First-principles data

compound & symmetry & case & experiment & method & WF [eV] \\
\hline
Mn4GaGe & P4/nmm & (111) surface & - & DFT-r2SCAN & 4.12 \\
(0001)-oriented 1T-vanadium(IV) selenide surface & - & - & VSe2 (P-3m1): work function = 5 eV (film, 1 layer, 300 K, synchrotron photoemission) & r2SCAN+D4 & 5.38 \\
Ta2OsSi & P42/n & (130) surface & - & DFT-r2SCAN & 4.36 \\
(0001)-oriented rhombohedral KSiB$_{3}$ surface & #166 & - & - & DFT-r2SCAN & 2.23 \\
Ti3GaB8 & P6/mmm & (20-21) surface & - & DFT-r2SCAN & 4.42 \\
(105)-oriented tetragonal Ni$_{2}$Pd$_{3}$ surface & #123 & - & - & DFT-r2SCAN & 4.91 \\
(101)-oriented monoclinic Cd$_{4}$TlBiAs$_{4}$ surface & #10 & - & - & r2SCAN+rVV10 & 4.19 \\
hexagonal chromous sulfide (CrS) & #194 & (112) slab & - & DFT-r2SCAN & 4.29 \\
(201)-oriented cubic Nb$_{6}$VGe surface & #200 & - & - & DFT-r2SCAN & 3.89 \\
(110)-oriented cubic Ca$_{2}$MnAl$_{3}$ surface & #212 & - & - & DFT-r2SCAN & 3.72 \\
(301)-oriented orthorhombic TaPtAs surface & #62 & - & - & DFT-PBEsol & 4.76 \\
Y2PdAs2 & P63/mmc & (10-10) surface & - & DFT-r2SCAN & 3.91 \\